Calculated properties

Calculations on the (01-1) surface of YWN2 in P-1 with r2SCAN+rVV10 yield a surface formation energy of 1.38 J/m².
Calculations on ordered Sn0.5Ge0.5O2 in I-4 with r²SCAN yield a mean atomic volume of 18.8 Å³ per atom.
With r2SCAN+D4, we obtain for HfTe3 in P2_1/m a bulk elastic modulus of 31 GPa. In experiments on it, the bulk modulus is 45.3 GPa (295 K, high-pressure synchrotron powder diffraction).
Calculations on ordered Cd0.5Zn0.5S in P-4m2 with HSE yield a computed lowest direct bandgap of 2.54 eV.
Calculations on AlCuSSe in I2_12_12_1 with AMSET without the carriers' screening of phonons (r2SCAN's bands fitted to HSE06's, with spin-orbit coupling) yield an electron mobility at 600 K (AMSET) of 117 cm²/(V s), an AMSET power factor at 600 K and optimal electron doping of 8.3 μW/(cm K²), an n-type Seebeck coefficient S (10¹⁹ cm⁻³, 600 K, AMSET) of -222 μV/K, a maximum figure of merit zT under electron doping at 600 K using an assumed lattice thermal conductivity of 0.31, an AMSET electron mobility along the second-best axis at 600 K of 117 cm²/(V s) and a polar optical phonon scattering rate of electrons in the pure crystal at 600 K of 53.3 per ps.
Calculations on the (01-12) face of Pt3Se2 in R32 with r²SCAN yield a surface formation energy of 0.54 J/m².
Calculations on beta-GaTe with r2SCAN+rVV10 yield a lattice thermal conductivity κa at 300 K from r2SCAN BTE calculations of 17.96 W/mK, a κph(300 K) parallel to b from the Peierls–Boltzmann equation at the r²SCAN level of 17.96 W/mK, a lattice thermal conductivity along the c axis at 300 K (BTE, r2SCAN) of 1.80 W/mK, a phonon mean-free-path at a normalised accumulated thermal conductivity of 0.5 at 300 K (Peierls–Boltzmann equation, r²SCAN) of 128.2 nm, a direction-averaged phonon thermal conductivity of the isotopically pure crystal at 300 K from the Boltzmann transport equation with r2SCAN of 13.22 W/mK and a 4ph scattering rate Γ_4ph normalised by the total rate for heat-carrying modes at 300 K (BTE with r2SCAN force constants) of 13.1 %. In the lab, GaTe (C2/m) shows a thermal conductivity of 8 W/(m K) (single crystal, 300 K, laser flash).
Calculations on the (0001) face of GeS2 in R-3m with r2SCAN+rVV10 yield a surface formation energy of 0.15 J/m².
Calculations on rock-salt SbSc in Fm-3m with the Boltzmann equation for a metal (on r2SCAN's electron-phonon coupling, with PBEsol's spin-orbit correction) yield an electronic mean free path ℓ at T = 300 K from r²SCAN, with any spin–orbit coupling correction included of 28.2 nm, a resistivity due to phonon scattering at 300 K, calculated with the r2SCAN functional and any correction for spin-orbit interaction of 17.91 uOhm cm, a r2SCAN square-wire resistivity ρ (w = 8 nm, T = 300 K, any SOC correction included) of 65.5 uOhm cm, a Drude scattering time τ at 300 K of 41.0 fs, a ratio of worst-direction to best-direction resistivity in r2SCAN, after any SOC correction of 1.00 and a phonon-limited resistivity at 300 K along the most conductive direction (r2SCAN, with any spin-orbit correction) of 17.91 uOhm cm.
With r²SCAN, we obtain for MnPt2Si in Cmcm (remark: the magnetic order is undecided) a magnetic moment of 1.05 μB/atom.
With r2SCAN+DMFT at 600 K with a fixed double counting, paramagnetic, from the conductivity under 0.5 eV, we obtain for Co3FeGe in Cmcm a plasma energy from the DMFT conductivity integrated up to 0.5 eV of 3.99 eV.
With r²SCAN, we obtain for InS8Ti4 in F-43m a bulk elastic modulus of 66 GPa.
With r²SCAN, we obtain for Ni3O11P3 in P2_1/c a maximum local magnetic moment of 1.71 Bohr magnetons, a magnetization of 0.00 T and an energetic preference for ferromagnetism over the lowest-lying alternative ordering of -12 meV per magnetic atom.
With r²SCAN, we obtain for GdO3V in Pnma an enthalpy of formation of -3.26 eV per atom.
With r²SCAN, we obtain for AgGa2NaO4 in I-4 a bulk elastic modulus of 96 GPa.
With r2SCAN's bands fitted to HSE06's (with spin-orbit coupling), we obtain for zinc-blende AsGa in F-43m an Eg of the adopted band structure in HSE06 with spin-orbit interaction of 1.26 eV.
Calculations on AgInMg2Te4 in I-42m with Boltzmann equation in r2SCAN+rVV10 yield a Wigner coherence term as a fraction of the total lattice thermal conductivity at 300 K (r2SCAN, Boltzmann transport) of 2.87 %, a ratio of largest to smallest principal lattice thermal conductivity at 300 K from the phonon Boltzmann equation at the r²SCAN level of 1.07, a worst-direction phonon thermal conductivity kph at 300 K (Boltzmann transport, r2SCAN) of 2.37 W/mK, an average phonon broadening relative to mode frequency at 300 K from the BTE with the r2SCAN functional of 1.68 % and an average lattice thermal conductivity at 300 K (r2SCAN+rVV10) of 2.47 W/mK.
With r2SCAN's bands fitted to HSE06's (with spin-orbit coupling), we obtain for SrLa2Te4 in I-42d an Eg of the adopted band structure in HSE06 with spin-orbit interaction of 1.60 eV.
With GGA-PBEsol, we obtain for CaN3Ti2 in P-3m1 a bulk elastic modulus of 223 GPa.
Calculations on ordered ZnTe0.5Se0.5 in P-4m2 with r2SCAN+rVV10 yield an enthalpy of formation of -0.66 eV per atom.
With r2SCAN+DMFT at 600 K with J = 0.2 eV and a fixed double counting, paramagnetic, with an assumed rate for phonons, we obtain for Co7Ni6 in R-3m (j: 0.2, double counting: fixed, bands: r2scan, kelvin: 600) a paramagnetic ρ_DMFT(600 K) of 45 uOhm cm.
With r²SCAN, we obtain for Al13Fe2 in P-1 a bulk elastic modulus of 100 GPa.
With a thermal average over PBEsol's bands (fitted to HSE06's), we obtain for Al4CN2O in I-42m an electron conductivity mass m*c from the HSE06 band structure of 0.403 mₑ.
Calculations on distorted perovskite HfS3Sr with G0W0@r2SCAN yield an onset energy of fast electron-initiated impact ionization (G0W0) of 6.3 eV, a computed G0W0 quasiparticle gap used in the ionisation rate calculation of 2.67 eV and a one-shot GW lifetime of electrons 15 eV above the bottom of the conduction band of 0.59 fs.